CsSnGaF6 in #1 by DFT-r2SCAN => V/N 18.2 Å^3/atom
LaPdSi in #187, uniaxial [1-100] strain of +1.2% by vdW-DF-cx (remark: doubtful: it relaxed to a cell whose proportions differ from the given one's by over 8%) => V/N 21.7 Å^3/atom
NaCaLaF6 in #143, (0001) in-plane biaxial strain of -1% by DFT-PBEsol => V/N 13.0 Å^3/atom
α-VIr in #65, uniaxial [100] strain of -1% by SG4 => V/N 13.3 Å^3/atom; vs observed: unstrained VIr (Cmmm): volume = 13.67 Å³/atom (diffraction)
Ga2SnTe in #122 by DFT-r2SCAN => V/N 30.0 Å^3/atom
V3Cr2W7 in #71, (100) in-plane biaxial strain of +3.6% by HSE12s => V/N 14.7 Å^3/atom
LaGaSi in #187 by PET-OMat-S (machine-learned potential) => V/N 22.5 Å^3/atom
β-Mg2Si, uniaxial [001] strain of -2.4% by DFT-r2SCAN => V/N 20.8 Å^3/atom; vs observed: unstrained Mg2Si (Fm-3m): volume = 21.22 Å³/atom (diffraction)
Ti2AgAl3 in #65 by PET-OMat-S (machine-learned potential) => V/N 16.3 Å^3/atom
W4S5Se3 in P3m1, at 0.5 GPa by CHGNet 0.3.0+D3(BJ) (machine-learned potential) => V/N 18.3 Å^3/atom
LaIr3Zn2 in #191 by SevenNet-0 (machine-learned potential) => V/N 18.1 Å^3/atom
YRhPdZn in F-43m by SevenNet-0 (machine-learned potential) => V/N 17.6 Å^3/atom
YZn2AlGa in F222 by DFT (LDA) => V/N 17.0 Å^3/atom
GeSi3 in P3m1, -2.4% biaxial strain in the (0001) plane by GFN1-xTB (tight binding) => V/N 21.8 Å^3/atom
beta-Ga2O3 in #12 by DFT-PBEsol => V/N 10.6 Å^3/atom; vs observed: volume = 10.44 Å³/atom (273 K, diffraction)
RuCuZn in P4/nmm by DFT-HSE06 => V/N 13.1 Å^3/atom